First-principles data

We ran MS2 on tetragonal Co3YZr2 [P4/mmm, #123] (remark: doubtful) and found that its electronic density of states near the Fermi level (within about 0.2 eV) is 0.457 states/eV per atom and its maximum local spin moment is 1.242 Bohr magnetons.
We ran mBEEF on triclinic C10H8ClNO2S [P-1, #2] (remark: doubtful) and found that its effective mass of electrons is 4.20 m0.
When tetragonal Cu5SbSc [P4/mmm, #123] is calculated with PBEsol+SOC, the E_f is 0.1 eV/atom.
When tetragonal CaGaPbPt2 [P4/nmm, #129] is calculated with SCAN, the electronic density of states near the Fermi level (within about 0.2 eV) is 0.436 states/eV per atom.
We ran r²SCAN+rVV10 on monoclinic AsBiO2Sr2Te3 [Cm, #8] and found that its calculated band gap is 0.9 eV.
We ran r²SCAN+D4 on orthorhombic BrCl3Cs2Yb [Cmcm, #63] (remark: doubtful: it includes the strain energy of another functional's geometry) and found that its E_f is -2.6 eV/atom.
We ran N12 on hexagonal PoY [P63/mmc, #194] and found that its atomic volume is 31 Å3/atom. In the lab, PoY (Fm-3m) shows a volume of 30.53 Å³/atom (diffraction).
We ran BEEF-vdW on monoclinic K2NiO4Pb [P2/m, #10] and found that its maximum local spin moment is 1.543 Bohr magnetons.
We ran r²SCAN on monoclinic Al4Co4NbTaTi2 [Cm, #8] (ε_biax = -3% in the (001) plane) and found that its longest Ta bond length in the first coordination shell is 3.016 Å and its out-of-plane strain normal to (001) is 3.583 %.
When SbGa3Se4Te2 [Cm] (-0.8% uniaxial strain along [100]) is calculated with HSE, the calculated band gap is 1.4 eV.
We ran AM05 on CsOsF6 [R-3m] (-0.5% uniaxial strain along [1-100]) and found that its atomic volume is 19 Å3/atom.
When trigonal Al5As4InP2 [P3m1, #156] (under uniaxial strain of +2% in the [1-100] direction) is calculated with GW (G0W0 from PBE), the calculated minimum direct energy gap is 1.905 eV.